Simulation summary

- TaSiC2 (P3m1): WC density of states within about 0.4 eV of the Fermi energy 0.299 states/eV per atom
- FeRuPr2Si2 (P-4m2): GGA-PBEsol (remark: doubtful) ΔEf -0.7 eV atom⁻¹
- ordered Sc0.8Ga0.2N (R-3m): PBE+rVV10L computed direct band gap 1.309 eV
- ordered Ge0.75Sn0.25 (P-3m1): LDA ΔEf 0.1 eV atom⁻¹
- B2 AlRu (Pm-3m): PET-OMat-S (machine-learned potential) G_VRH 95.85 GPa, Hill Young's modulus EH 247.1 GPa, c11 282.3 GPa, c12 151.2 GPa, c44 123.6 GPa; vs experiment: shear modulus 106 GPa (polycrystal, experimental column of Table 8), Young's modulus 267 GPa
- CuK5Sb2 (R-3m), (0001) in-plane biaxial strain of -2.4%: GGA-PBEsol computed direct band gap 1.135 eV
- Pb4SSeTe2 (Pmm2): GFN1-xTB (tight binding) volume per atom 27 Å^3/atom
- CSi2O6 (C2): r²SCAN0 computed direct band gap 9.699 eV
- IrCdSr3O6 (R-3c), (0001) in-plane biaxial strain of -0.8%: LDA volume per atom 13 Å^3/atom
- VMgNaO4 (Cmcm): PET-OMat-S (machine-learned potential) frequency of the lowest Γ-point optical mode (negative values denote imaginary frequencies) 98.53 cm⁻¹
- α-lithium aluminium oxide, (0001) in-plane biaxial strain of +1.5%: PBEsol+D3(BJ) computed bandgap energy 6.0 eV
- platinum monosilicide (Fm-3m): GGA-PBEsol density of states within about 0.2 eV of the Fermi energy 0.413 states/eV per atom, mean Fermi velocity ⟨vF⟩ 9.529 10⁵ m/s, G_VRH 28.05 GPa, Hill Young's modulus EH 80.09 GPa, energy relative to the Pnma phase 372.7 meV atom⁻¹
- TiSnBa2O6 (Amm2): LAK (remark: doubtful: it includes the strain energy of another functional's geometry) ΔEf -3.0 eV atom⁻¹
- Zn3P2O8 (C2/c), under uniaxial strain of -1.2% in the [001] direction: GGA-PBE E_strain 0.347 meV atom⁻¹, axial stress under uniaxial loading (tensile positive) -0.437 GPa
- NbTaC (P3m1): LDA volume per atom 14 Å^3/atom
- SnZrMg4O8 (F-43m): rigid-ion Morse (force field) polycrystalline longitudinal sound velocity 6.662 km s⁻¹, transverse elastic wave velocity in the polycrystal 2.765 km s⁻¹, Debye characteristic temperature from elastic data 407.4 K
- Fe2Ni3 (R-3m): r²SCAN+rVV10 magnetic moment per atom 1.5 Bohr magnetons per atom; vs experiment: Fe0.4Ni0.6 (alloy, Fm-3m): saturation moment per atom 1.45 μB
- B8 magnesium telluride: PBE+D4 computed bandgap energy 0.8 eV; vs experiment: MgTe (F-43m): band gap 3.6 eV
- L12 Pd3Sn (Pm-3m), +0.5% uniaxial strain along [111]: MACE-MPA-0+D3(BJ) (machine-learned potential) volume per atom 16 Å^3/atom; vs experiment: unstrained Pd3Sn (Pm-3m): volume 15.61 Å³/atom (diffraction)
- AgMgAuSn (F-43m), at 3 GPa: GGA-PBEsol density of states within about 0.2 eV of the Fermi energy 0.294 states/eV per atom, mean Fermi velocity ⟨vF⟩ 8.821 10⁵ m/s
- TiSi4C5 (R3m): GGA-PBE volume per atom 11 Å^3/atom
- Pd3PtGe2Si2 (Pm), under an applied pressure of 6 GPa: LDA computed bandgap energy 0.0 eV
- SnGe2Se3 (Cm), +1.6% biaxial strain in the (001) plane, other dimensions held: GGA-PBE mean NN distance 2.689 Å, minimum first-shell distance around Se 2.615 Å, distance from selenium to the furthest atom in its first coordination sphere 3.258 Å
- ordered TiGe0.5Si1.5 (P2/c): GGA-PBEsol density of states within about 0.4 eV of the Fermi energy 0.355 states/eV per atom